Simulation summary

PBEsol gives AgAlO2 (space group P63/mmc) a V/N of 11.0 Å³ per atom. In the lab, it shows a volume of 11.09 Å³/atom (diffraction).
PBEsol predicts that Hf2TiMoC4 (space group C2/m) has a V/N of 11.0 Å³ per atom.
vdW-DF-cx predicts that BiSbBr6 (space group C2) has a V/N of 35.1 Å³ per atom.
rVV10 predicts that MoSTe (space group Cm, no. 8) has a V/N of 22.8 Å³ per atom.
PET-OMat-S+D3(BJ) (machine-learned potential) predicts that ZrSSe (space group P-3m1, no. 164) has a V/N of 23.1 Å³ per atom.
PBE predicts that AlGaSb2 (space group P-4m2, no. 115) has a V/N of 30.1 Å³ per atom.
PET-OMAD-S (machine-learned potential) predicts that Au3In3Sb2 (space group Pmm2, no. 25) has a V/N of 24.7 Å³ per atom.
PBEsol predicts that TiWCP (space group R3m, no. 160) has a V/N of 12.4 Å³ per atom.